When B3AlP4 (space group P-4m2, #115) is calculated with PBEsol, the Debye temperature from elastic constants is 842.3 K.
We ran r2SCAN on high quartz (silica) (-1.6% biaxial strain in the (0001) plane) (remark: doubtful) and found that its directional harmonic mean hole mass ⟨1/mh*⟩⁻¹ is 2.228 m_0.
When KTaO3 (potassium tantalate) (space group Pm-3m, #221) (-4.5% uniaxial strain along [111]) is calculated with PBE, the atomic volume is 12.8 Å³ per atom. As measured, unstrained KTaO3 (Pm-3m) has a volume of 12.69 Å³/atom (298 K, diffraction).
We ran PBEsol on Mg2Zn3O5 (space group Imm2, #44) (-1% uniaxial strain along [100]) and found that its electron band mass is 0.24 m_0.
We ran PET-OMAD-S (machine-learned potential) on Sn3C2Ge (space group P3m1, #156) (at 4 GPa) and found that its atomic volume is 18.6 Å³ per atom.
When BaTiO3 (barium titanate) (space group Amm2, #38) is calculated with HSE06, the calculated band gap is 3.65 eV. In the lab, BaTiO3 (P4mm) shows a band gap of 3.3 eV (n-type).
We ran BLYP on Mg3CdO4 (space group Pm-3m) (+2% biaxial strain in the (001) plane) and found that its directional harmonic mean hole mass ⟨1/mh*⟩⁻¹ is 0.664 m_0, its strain energy per atom is 5.886 meV per atom and its ⟨σ∥⟩ (tension positive) is 4.096 GPa.
When NaLiTaNbO6 (space group R3, #146) (+1% biaxial strain in the (10-10) plane) is calculated with mBJ, the calculated Eg (direct) is 4.022 eV.
We ran LDA on CdB4Ge (space group Pmmm, #47) (on the lattice of CdB4Si) and found that its calculated band gap is 0.00 eV.
When rutile hafnium oxide is calculated with PBEsol, the directional harmonic mean hole mass ⟨1/mh*⟩⁻¹ is 2.261 m_0.
When ZnO (zinc oxide) (space group P6_3mc, #186) is calculated with rigid-ion Morse (force field), the stiffness matrix element C44 is 35.62 GPa, the ν_VRH is 0.382, the polycrystalline longitudinal elastic wave velocity vl is 5.922 km/s, the shear sound speed (polycrystalline) is 2.584 km/s and the Debye temperature from elastic constants is 383.2 K. In experiments on ZnO (hexagonal, point group 6mm, P63mc), the longitudinal speed of sound is 6400 m/s (single crystal, extensional mode). In experiments on ZnO (wurtzite, P63mc), the transverse speed of sound is 2945 m/s and the Debye temperature is 416 K (calorimetric, low-temperature limit). In experiments on ZnO (zincite, P63mc), the Poisson's ratio is 0.357 (polycrystal, 298 K, 99% dense, ultrasonic interferometry).
We ran BLYP on SrBi2O6 (space group P-31m, #162) (-3% uniaxial strain along [0001]) and found that its lowest optical phonon frequency at Γ (imaginary shown as negative) is 67.69 cm^-1.
We ran PBEsol on KLaRu2O6 (space group Amm2, #38) (+2.4% biaxial strain in the (001) plane) and found that its atomic volume is 12.3 Å³ per atom.
We ran PBE on Hf3Zr2N5 (space group C2/m, #12) (+4.5% biaxial strain in the (001) plane) and found that its a-axis length is 11.18 Å, its lattice constant b is 3.363 Å, its c lattice constant is 7.795 Å, its density ρ is 10.38 g/cm^3, its mean nearest-neighbour distance is 2.251 Å and its minimum first-shell coordination distance d_min of Hf is 2.234 Å.
We ran PBE on TlBi2 (space group P6/mmm, #191) (remark: without LO-TO splitting) and found that its ω_max(Γ) is 71 cm^-1.
When SnGe3S2Se2 (space group Pm, #6) is calculated with rVV10, the atomic volume is 24.5 Å³ per atom.